Calculated properties

[PET-OMAD-S (machine-learned potential)] wurtzite ZnS [P63mc]: elastic tensor component C44 = 29.49 GPa, Poisson's ratio (Hill) = 0.299, vL (polycrystal) = 5.387 km s⁻¹, transverse sound velocity vt of the polycrystalline aggregate = 2.885 km s⁻¹, Debye temperature from elastic wave velocities = 358.1 K; vs experimental value: C44 28.6 GPa, Poisson's ratio 0.31 (single crystal); ZnS (cubic, F-43m): Debye temperature 315 K (300 K); ZnS (sphalerite, F-43m): longitudinal speed of sound 5.38 km/s (isotropic polycrystalline average), transverse speed of sound 2.56 km/s (mean value for mineral)
[PET-OMat-S (machine-learned potential)] InBPAs [R3m]: elastic tensor component C44 = 41.08 GPa
[PET-MAD-S 1.6 (machine-learned potential)] ordered In0.5Sc0.5N [P3m1], constrained to the InAlN2 lattice: elastic tensor component C44 = 21.96 GPa
[SevenNet-l3i5 (machine-learned potential)] Al6Ta3Hf3C10 [P-3m1]: elastic tensor component C44 = 116.4 GPa, Poisson's ratio (Hill) = 0.272, vL (polycrystal) = 6.413 km s⁻¹, transverse sound velocity vt of the polycrystalline aggregate = 3.589 km s⁻¹, Debye temperature from elastic wave velocities = 525.1 K
[MACE-MPA-0 (machine-learned potential)] ordered HgS0.5Te0.5 [R3m], constrained to the Cd2STe lattice: elastic tensor component C44 = 10.10 GPa, Poisson's ratio (Hill) = 0.375, vL (polycrystal) = 2.813 km s⁻¹, transverse sound velocity vt of the polycrystalline aggregate = 1.257 km s⁻¹, Debye temperature from elastic wave velocities = 134.0 K
[Stillinger-Weber (force field)] Zn5S4Se [R3m]: elastic tensor component C44 = 25.33 GPa
[PBE] Sr2TiPbO6 [P4/mmm]: elastic tensor component C44 = 65.47 GPa
[SevenNet-l3i5 (machine-learned potential)] CrNbC [P3m1]: elastic tensor component C44 = 40.10 GPa, Poisson's ratio (Hill) = 0.388, vL (polycrystal) = 6.284 km s⁻¹, transverse sound velocity vt of the polycrystalline aggregate = 2.685 km s⁻¹, Debye temperature from elastic wave velocities = 391.5 K
[PBE] Li2AgTl [Fm-3m]: elastic tensor component C44 = 29.38 GPa, Poisson's ratio (Hill) = 0.293
[SevenNet-0 (machine-learned potential)] LuSH [P4/nmm]: elastic tensor component C44 = 39.61 GPa, Poisson's ratio (Hill) = 0.300, vL (polycrystal) = 4.257 km s⁻¹, transverse sound velocity vt of the polycrystalline aggregate = 2.276 km s⁻¹, Debye temperature from elastic wave velocities = 310.9 K
[SevenNet-l3i5 (machine-learned potential)] NiCo2Mn3 [P4/mmm]: elastic tensor component C44 = 121.1 GPa
[PET-OMat-S (machine-learned potential)] ordered CdS0.5Se0.5 [P3m1], constrained to the Hg2SSe lattice: elastic tensor component C44 = 14.89 GPa, Poisson's ratio (Hill) = 0.323, vL (polycrystal) = 3.630 km s⁻¹, transverse sound velocity vt of the polycrystalline aggregate = 1.858 km s⁻¹, Debye temperature from elastic wave velocities = 201.9 K
[PET-OMat-S (machine-learned potential)] Al6RhCo [P-6m2]: elastic tensor component C44 = 46.88 GPa
[PBE] Al2NbCs3C3 [P-62m] (remark: doubtful): elastic tensor component C44 = 10.31 GPa, Poisson's ratio (Hill) = 0.333, vL (polycrystal) = 4.041 km s⁻¹, transverse sound velocity vt of the polycrystalline aggregate = 2.021 km s⁻¹, Debye temperature from elastic wave velocities = 237.6 K
[MACE-MPA-0+D3(BJ) (machine-learned potential)] wurtzite MgSe [P63mc]: elastic tensor component C44 = 15.45 GPa, Poisson's ratio (Hill) = 0.354, vL (polycrystal) = 4.694 km s⁻¹, transverse sound velocity vt of the polycrystalline aggregate = 2.230 km s⁻¹, Debye temperature from elastic wave velocities = 251.8 K
[r2SCAN] CuSc [Pm-3m], constrained to the ScAg lattice: elastic tensor component C44 = 31.20 GPa, Poisson's ratio (Hill) = 0.212, vL (polycrystal) = 4.351 km s⁻¹, transverse sound velocity vt of the polycrystalline aggregate = 2.631 km s⁻¹, Debye temperature from elastic wave velocities = 318.9 K